Simulation summary

PBE gives kieserite-type H₂CoSeO₅ (ε_biax = -1% in the (001) plane) a cell length a of 7.016 Å, a b of 8.085 Å, a c of 7.707 Å, a density ρ of 3.696 g/cm³, a ⟨dNN⟩ of 1.496 Å and a minimum distance from H to its nearest neighbors of 1.001 Å.
PBE gives Ga5As3Sb2 (R3m) (at 6 GPa) a cell length a of 4.072 Å, a c of 49.96 Å, a density ρ of 5.673 g/cm³, a ⟨dNN⟩ of 2.454 Å, a minimum distance from As to its nearest neighbors of 2.414 Å and a maximum distance from As to its first-shell neighbors of 2.467 Å.
PBEsol predicts that yttrium(III) oxide (R-3c) has a cell length a of 5.753 Å, a c of 14.94 Å, a density ρ of 5.254 g/cm³ and a ⟨dNN⟩ of 2.223 Å. In the lab, Y2O3 (bcc, Ia-3) shows a density of 5.03 g/cm³.
PBEsol gives ilmenite-type sodium niobium oxide a cell length a of 5.332 Å, a c of 15.63 Å, a density ρ of 4.244 g/cm³ and a ⟨dNN⟩ of 1.987 Å. As measured, it has a = 5.343, c = 15.649 Å (time-of-flight powder neutron diffraction). As measured, NaNbO3 (natroniobite) has a density of 4.4 g/cm³ (natural mineral).
LDA gives CePtIn (P-62m) (ε_biax = +1% in the (0001) plane) a cell length a of 7.483 Å, a c of 3.980 Å, a density ρ of 11.62 g/cm³, a ⟨dNN⟩ of 2.856 Å, a minimum distance from Pt to its nearest neighbors of 2.745 Å and a maximum distance from Pt to its first-shell neighbors of 3.081 Å. Experiment gives unstrained CePtIn (P-62m) a = 7.653, c = 4.068 Å.
PBEsol predicts that PtPdNi₂Si₄ (Pm) (ε_biax = +0.8% in the (010) plane) has a cell length a of 5.385 Å, a b of 3.392 Å, a c of 5.834 Å, a density ρ of 8.277 g/cm³, a ⟨dNN⟩ of 2.325 Å and a minimum distance from Si to its nearest neighbors of 2.300 Å.
PBE gives Sm4V3B6 (R-3m) a cell length a of 5.502 Å and a c of 22.01 Å.
PBE gives Sr₂RuNbO₆ (I4/m) a cell length a of 5.646 Å, a c of 8.043 Å, a density ρ of 6.026 g/cm³, a ⟨dNN⟩ of 2.132 Å, a minimum distance from Ru to its nearest neighbors of 2.028 Å and a maximum distance from Ru to its first-shell neighbors of 2.029 Å.
PBE gives ZrTi3Si2Ge2 (Pmm2) (at 16 GPa) a cell length a of 3.665 Å, a b of 7.528 Å, a c of 4.220 Å, a density ρ of 6.223 g/cm³, a ⟨dNN⟩ of 2.604 Å and a minimum distance from Zr to its nearest neighbors of 2.682 Å.
PBEsol gives B11 TiAg (P4/nmm) ([001] axis strained uniaxially by +2.25%) a cell length a of 2.852 Å, a c of 8.220 Å, a density ρ of 7.735 g/cm³, a ⟨dNN⟩ of 2.813 Å, a minimum distance from Ti to its nearest neighbors of 2.774 Å and a maximum distance from Ti to its first-shell neighbors of 2.919 Å. When unstrained TiAg (P4/nmm) is measured, a = 2.903 Å.
PBE predicts that ScCo2Ge2 (Pbcm) has a cell length a of 7.659 Å, a b of 6.963 Å and a c of 5.297 Å.
PBE predicts that ordered Al₀.₇₅Ga₀.₂₅P₀.₅As₀.₅ (Fmm2) has a cell length a of 7.945 Å, a b of 7.947 Å, a c of 11.24 Å, a density ρ of 3.391 g/cm³ and a ⟨dNN⟩ of 2.418 Å.
r2SCAN gives β-moly disilicide a cell length a of 4.587 Å, a c of 6.579 Å, a density ρ of 6.322 g/cm³, a ⟨dNN⟩ of 2.556 Å and a minimum nearest-neighbour distance for Mo of 2.568 Å. When it is measured, a = 4.605, c = 6.56 Å (CrSi2 type, low-temperature phase) and the density is 6.29 g/cm³ (C40, hexagonal, X-ray).
PBE predicts that LiCuS (P6₃/mmc) (ε_biax = +1% in the (0001) plane) has a cell length a of 3.917 Å, a c of 6.921 Å, a density ρ of 3.704 g/cm³, a ⟨dNN⟩ of 2.457 Å, a minimum distance from S to its nearest neighbors of 2.261 Å and a maximum distance from S to its first-shell neighbors of 2.261 Å.
PBEsol predicts that orthorhombic LaTiO3 (Pnma) (-1.5% biaxial strain in the (001) plane) has a cell length a of 5.496 Å, a b of 7.717 Å, a c of 5.599 Å, a density ρ of 6.567 g/cm³, a ⟨dNN⟩ of 2.075 Å and a minimum distance from O to its nearest neighbors of 1.966 Å. Measurements on LaTiO3 (orthorhombic perovskite, GdFeO3-type, Pnma) find a = 5.644, b = 5.588, c = 7.901 Å (8 K, Pbnm setting, high-resolution neutron powder diffraction, on the paper's own axes).
rev-vdW-DF2 gives Sc₂Ge₂Te₅ (P-3m1) (ε_biax = +1.5% in the (0001) plane) a cell length a of 4.232 Å, a c of 16.88 Å, a density ρ of 5.539 g/cm³, a ⟨dNN⟩ of 2.931 Å, a minimum distance from Te to its nearest neighbors of 2.855 Å and a maximum distance from Te to its first-shell neighbors of 3.081 Å.
r2SCAN gives VNbO₄ (Cmmm) (ε_biax = +2% in the (001) plane) a cell length a of 6.701 Å, a b of 6.811 Å, a c of 2.984 Å, a density ρ of 5.069 g/cm³, a ⟨dNN⟩ of 1.999 Å and a minimum distance from V to its nearest neighbors of 2.005 Å.
PBEsol predicts that Ga₃AsSb₂ (Imm2) (ε_biax = +1.6% in the (001) plane) has a cell length a of 4.299 Å, a b of 12.87 Å, a c of 5.867 Å, a density ρ of 5.397 g/cm³, a ⟨dNN⟩ of 2.543 Å and a minimum distance from As to its nearest neighbors of 2.481 Å.
PBE predicts that NiSi2 (Fm-3m) (+2% uniaxial strain along [111]) has a cell length a of 5.461 Å, a density ρ of 4.687 g/cm³, a ⟨dNN⟩ of 2.358 Å, a minimum distance from Si to its nearest neighbors of 2.358 Å, a maximum distance from Si to its first-shell neighbors of 2.385 Å and an average transverse strain of -0.519 %. In the lab, unstrained NiSi2 (cubic, Fm-3m) shows a density of 4.83 g/cm³ (298 K). In the lab, unstrained NiSi2 (fluorite, Fm-3m) shows a = 5.395 Å.
PBE+D3(BJ) gives Bi₂Te₂S (R3m) a cell length a of 4.265 Å, a c of 29.08 Å, a density ρ of 7.669 g/cm³ and a ⟨dNN⟩ of 2.971 Å. Experimentally, Bi2Te2S (tetradymite, R-3m) has a density of 7.4 g/cm³.
PBEsol predicts that ordered In₀.₅Sc₀.₅N (P-4m2) (ε_biax = -0.5% in the (001) plane) has a cell length a of 3.482 Å, a c of 4.882 Å, a density ρ of 5.268 g/cm³, a ⟨dNN⟩ of 2.108 Å, a minimum distance from In to its nearest neighbors of 2.164 Å and a maximum distance from In to its first-shell neighbors of 2.164 Å.
PBEsol gives Ba₂YTaF₁₂ (C222) ([010] axis strained uniaxially by -1%) a cell length a of 7.716 Å, a b of 11.27 Å, a c of 5.630 Å, a density ρ of 5.239 g/cm³, a ⟨dNN⟩ of 2.134 Å and a minimum distance from Ba to its nearest neighbors of 2.609 Å.
PBE gives ReO3-type tungstic oxide ([111] axis strained uniaxially by -3%) a cell length a of 3.813 Å, a density ρ of 6.950 g/cm³, a ⟨dNN⟩ of 1.907 Å, a minimum distance from O to its nearest neighbors of 1.907 Å, a maximum distance from O to its first-shell neighbors of 1.907 Å and an average transverse strain of 1.108 %. Experimentally, unstrained WO3 (P21/c) has a density of 7.16 g/cm³ (crystalline, approximate). Experimentally, unstrained WO3 (Pm-3m) has a = 3.772 Å (powder).
PBE predicts that Sn3Zn3As4 (P-42m) (at 2 GPa) has a cell length a of 6.370 Å, a c of 6.296 Å, a density ρ of 5.537 g/cm³, a ⟨dNN⟩ of 2.677 Å, a minimum distance from Zn to its nearest neighbors of 2.558 Å and a maximum distance from Zn to its first-shell neighbors of 2.602 Å.